First-principles data

At the GGA-PBEsol level, a (10$\bar{1}$0)-oriented surface of Ti$_{6}$Pb$_{2}$O [P$\bar{3}$m1] (5.1 Å film) shows a density of states within about 0.2 eV of the Fermi energy of 1.290 states/eV per atom.
According to TM, Ta-site Au (AuTa) in ditantalum pentoxide [Cmmm] (1 in 8) has a calculated largest energy gap near the Fermi level of 0.720 eV and a calculated E$_{gap}$ (HOMO-LUMO) of 0.720 eV. In experiments on undoped Ta2O5 (Amm2), the band gap is 4.0 eV (powder, diffuse reflectance).
According to HSEsol, a (11$\bar{2}$0) surface slab of PtAg$_{3}$ (about 8 Å thick ({110} on the underlying cubic axes), with Au for the outermost Ag) (remark: doubtful) has a density of states within about 0.2 eV of the Fermi energy of 0.269 states/eV per atom.
At the r2SCAN meta-GGA level, a neutral vacant Cs site (VCs) in Cs$_{2}$PbCl$_{2}$At$_{2}$ [I4/mmm] (35-atom cell) shows a mean radial displacement of the defect's first coordination shell (positive outward) of 0.147 Å and a maximum host-atom displacement Δr$_{max}$ of 0.178 Å.
According to GGA-PBEsol, TaCoAl [P$\bar{6}$2m] has an E$_{f}$ of -0.38 eV atom⁻¹.
According to HSE06 hybrid DFT, InTaO$_{3}$ [C2/m] (remark: doubtful) has a hole conductivity effective mass (directional harmonic mean) of 1.501 m0.
According to GGA-PBEsol, Pt3Ni [Pmmm] has a density of states within about 0.4 eV of the Fermi energy of 1.575 states/eV per atom, a spin polarization ratio near the Fermi energy of -17.86 % and a maximum local spin moment of 0.576 μ_B.
At the PET-OMat-S (machine-learned potential) level, NbW$_{4}$AlN$_{6}$ [P3m1] shows an isotropic shear modulus μ (Hill approximation) of 68.53 GPa, a modulus of elasticity (Hill average) of 189.1 GPa, a C$_{11}$ of 324.2 GPa, a C$_{12}$ of 197.9 GPa, a C$_{13}$ of 204.3 GPa and a C$_{33}$ of 564.4 GPa.
At the PBEsol+DMFT level, Hf$_{2}$ZrNbS$_{8}$ [P3m1] shows a largest long-lived d-shell local moment in the paramagnetic state of 0.269 μ_B and a largest instantaneous d-shell magnetic moment of 1.691 μ_B.
At the GGA-PBEsol level, a (100)-oriented surface of LaCuNiGe$_{2}$ [I$\bar{4}$m2] (4.2 Å film) shows a work function Φ of 3.94 eV.
According to MACE-MPA-0 (machine-learned potential), As-site Bi (BiAs) in Rh$_{2}$Ni$_{2}$AsP [P4mm] (1 in 4) has a substitution energy E$_{sub}$ of 1.97 eV.
According to r2SCAN meta-GGA, a neutral vacant Ti site (VTi) in Zr$_{3}$TiO [Pm$\bar{3}$m] (35-atom cell) has a density of states within about 0.4 eV of the Fermi energy of 0.867 states/eV per atom.
At the GGA-PBEsol level, a (001)-oriented surface of MnNi$_{5}$Zn$_{6}$ [Immm] (11.3 Å film) shows a mean distance to the closest neighbouring atom of 2.449 Å, a height difference between the highest and lowest nuclei in the film of 9.643 Å and a shortest interatomic distance d$_{min}$ of 2.395 Å.
According to HSE06 hybrid DFT, Ba$_{4}$CaInAl$_{5}$ [P$\bar{6}$m2] has a density of states within about 0.4 eV of the Fermi energy of 0.483 states/eV per atom.
At the HSE06 hybrid DFT level, a neutral V vacancy (site 3 of 4) in Ta3V8Au [P3m1] (36-atom cell, from the pure elements) (remark: doubtful: it includes the strain energy of another functional's geometry) shows a formation energy E$_{f}$ of 2.85 eV.
At the r2SCAN meta-GGA level, a neutral N vacancy (site 3 of 3) in SrLa2P2N6 [P-1] (33-atom cell, from the pure elements) shows a formation energy E$_{f}$ of 2.93 eV.
According to r2SCAN+SOC, Zr$_{5}$Ti$_{3}$Pd$_{2}$Au$_{2}$ [Imm2] has a density of states within about 0.4 eV of the Fermi energy of 0.691 states/eV per atom and an E$_{mix}$ (ref. Zr$_{4}$PdAu and Ti$_{4}$PdAu, both P4/mmm) of 36.57 meV per atom.
At the MACE-MPA-0 (machine-learned potential) level, a (100)-oriented surface of WTiO$_{4}$ [P2$_{1}$2$_{1}$2] (9.3 Å film) shows a surface formation energy of 1.08 J/m^2.
According to GGA-PBEsol, Mn-site Bi (BiMn) in B2 MnPd (1 in 16) has a substitution energy E$_{sub}$ of 0.35 eV.
According to r2SCAN meta-GGA, Pt6Ag3AuCu4 [P1] has an average distance between Au and its 12 nearest neighbours of 2.788 Å.
At the EAM (force field) level, Co3Cu2NiAl6 [Pm] shows a highest Γ-point phonon frequency of the simulation cell of 325.5 cm-1.
According to GGA-PBEsol, Mn$_{2}$PtNi$_{9}$ [P$\bar{3}$m1] has a lowest optical phonon frequency at Γ (imaginary shown as negative) of 102.4 cm-1.
According to HSE06 hybrid DFT, the (010) surface of Ag2CdSiS3Se [Cm] (11.7 Å film) has an ionization energy of 6.49 eV.
According to BEEF-vdW, Y$_{4}$CoPd [C2/c] has a density of states within about 0.4 eV of the Fermi energy of 1.172 states/eV per atom.